Simulation summary

DFT (r2SCAN) gives Ti$_8$V$_{15}$O$_{52}$(PO$_4$) (space group R3) a crystallographic density D$_x$ of 2.83 g/cc, an energy relative to competing phases of 0 meV/atom and a cohesive energy E$_c$ of 6.12 eV atom⁻¹. DD-r2SCANH with spin-orbit coupling predicts that AgCu2PS4 (space group Pmn21) has a calculated band gap of 2.48 eV. DFT (r2SCAN) predicts that the (11-22) surface of Ti2Nb3Mo4 (space group P-3m1) has an E$_{vac}$ − E$_F$ of 3.69 eV. hybrid DFT (HSE06) predicts that Pt17SiO36 (space group P-3m1) has a calculated band gap of 2.77 eV. DFT (r2SCAN) predicts that Er$_4$CuS$_3$ (erbium copper sulfide) (space group Pm$\bar{3}$m) has a crystallographic density D$_x$ of 8.29 g/cc, an energy relative to competing phases of 63 meV/atom and a total DOS at the Fermi energy of 0.75 per eV per atom. DFT (r2SCAN) predicts that Ni$_2$GaGe$_3$ (nickel gallium germanide) (space group P$\bar{4}$m2) has a V/N of 15.0 Å³/atom. r2SCAN+rVV10 predicts that Na15Ba12RhAs16 (space group P1) (remark: the magnetic order is undecided) has a largest local moment of 1.04 μB, a saturation magnetisation μ_0M_s of 0.00 T, an absolute value of the spin polarization at E$_F$ of 0.00 % and a ferromagnetic stabilization energy relative to the lowest competing magnetic order of -4 meV per magnetic atom. the study of adsorption in HSE06+D4 (starting from r2SCAN's structures) predicts that the (001) surface of W2B (space group I4/mcm) has an adsorption energy of hydrogen from HSE06 with the D4 dispersion correction of -1.04 eV. RPBE gives the (201) face of Pd-Ga compound Pd$_5$Ga$_3$ (space group Pbam) (remark: on (201), with the saddle 0.54 eV below the gas) an E$_a$(O$_2$(g) dissociative adsorption, RPBE) of 0.00 eV. the study of a defect (r2SCAN, against HSE06's band edges, with one trapped carrier's self-interaction removed) gives Ge$_\text{Si}$ in sinoite (disilicon dinitride oxide) a defect formation energy E$_f$ (E$_F$ at midgap, most favorable chemical potentials) of 1.48 eV. DFT (r2SCAN) gives LaPt3Se4 (space group Pm-3n) a crystallographic density D$_x$ of 9.85 g/cc, an energy relative to competing phases of 84 meV/atom, a cohesive energy E$_c$ of 4.80 eV atom⁻¹ and a total DOS at the Fermi energy of 0.40 per eV per atom. r2SCAN+rVV10 predicts that CoNbO$_4$ (cobalt niobium oxide) (space group C2/m) has a V/N of 11.6 Å³/atom. In experiments on CoNbO4 (C2/m), the volume is 11.76 Å³/atom (diffraction). r2SCAN+rVV10 predicts that Sb2Se2S (space group Pnma) has a V/N of 27.2 Å³/atom. r2SCAN+rVV10 predicts that LiGeSbO$_5$(20$\bar{1}$) surface (space group Cc) (remark: may be polar) has a specific surface energy of 1.58 J/m². DFT (r2SCAN) predicts that the (110) face of Sc$_2$TiO$_5$ (scandium titanium oxide) (space group Cmc2$_1$) has an electron affinity at the semilocal level of 2.98 eV and an ionization potential (semilocal DFT) of 6.70 eV. the study of doping limits (r2SCAN+rVV10, against HSE06's band edges) predicts that SrMg$_2$Sb$_2$ (strontium magnesium antimonide) (space group P$\bar{3}$m1) has an n-type Fermi-level limit below E$_C$ of -0.35 eV, a p-type doping limit above the VBM of -0.27 eV and a min(n-type doping limit below CBM, p-type doping limit above VBM) of -0.35 eV. DFT (r2SCAN) gives Ca$_4$Bi$_2$O$_9$ (calcium bismuth oxide) (space group P$\bar{3}$c1) a self-trapped hole (STH) level above E$_v$ of 1.83 eV and a self-trapped hole (STH) binding energy of 0.582 eV. DFT (r2SCAN) gives Rb$_4$PrBi(IO$_3$)$_{10}$ (space group C2) a shear modulus μ of 17 GPa and a Young's modulus of 42 GPa. r2SCAN+rVV10 predicts that Na3CuSe2 (space group R-3c) has a K$_0$ of 28 GPa. DD-r2SCANH with spin-orbit coupling predicts that zirconium molybdate (space group C2/m) has an energy by which the lowest direct gap exceeds the band gap with the DD-r2SCANH functional of 0.15 eV. DFT (r2SCAN) predicts that CuGePSe (space group R3m) has a particle elongation (Gibbs–Wulff construction) of 1.15, an equilibrium crystal shape (ECS) flatness of 1, a Wulff area fraction of the main facet family of 37 %, a weighted surface energy γ̄ (Wulff shape) of 0.56 J/m², a 5 nm particle formation energy of -0.108 eV atom⁻¹ and an equilibrium crystal shape (ECS) sphericity Ψ of 0.93. DFT (r2SCAN) predicts that Sr$_3$Sb$_2$Te$_2$S$_4$ (space group R$\bar{3}$m) has a K$_0$ of 29 GPa. DFT (r2SCAN) gives HgCd$_4$Te$_5$ (mercury cadmium telluride) (space group R3m) an ε$_∞$ of 8.69. the study of adsorption in HSE06 (starting from r2SCAN's structures) gives the (110) face of Ti-V-Tc compound TiVTc$_2$ (space group Fm$\bar{3}$m) an E$_{ads}$(H) from HSE06 of -1.15 eV, a ΔE$_{ads}$(OH) at the HSE06 level of -1.911 eV and a difference in adsorption energy (H minus OH) at the HSE06 level of 0.76 eV. r2SCAN+rVV10 predicts that lithium diselenide (space group P$\bar{1}$) has a K$_0$ of 31 GPa. DFT (r2SCAN) predicts that the (11$\bar{2}$0) face of Y-Rh compound YRh$_5$ (space group P6/mmm) has a specific surface energy of 2.01 J/m². hybrid DFT (HSE06) predicts that BaNd$_2$S$_4$ (barium neodymium sulfide) (space group I$\bar{4}$2d) (remark: 4f levels left out) has a calculated minimum direct energy gap of 2.92 eV and a calculated energy gap including spin-orbit interaction of 2.75 eV. HSE06 with spin-orbit coupling where it matters, averaged at 300 K, over all directions predicts that CdAl$_4$As$_4$Se (space group R3m) has an avg. m$_h$* at the HSE06 level of 0.66 m0. the study of adsorption in HSE06+D4 (starting from r2SCAN's structures) gives the (011) surface of Nb2C (space group Pnma) an adsorption energy of hydrogen from HSE06 with the D4 dispersion correction of -1.45 eV. HSE06+D3 predicts that InGaO$_3$ II has a magnetic moment per atom of 0.00 μB per atom. DFT (r2SCAN) predicts that Mg17InAl11 (space group Cm) has a V/N of 20.0 Å³/atom. G₀W₀@r2SCAN (with r2SCAN's spin-orbit coupling added) predicts that Ba5Ge2N6 (space group P212121) has a calculated direct bandgap E$_g$,dir (G0W0 with SOC) of 2.74 eV and a lowest direct bandgap relative to the fundamental bandgap (one-shot GW with spin-orbit interaction) of 0.07 eV.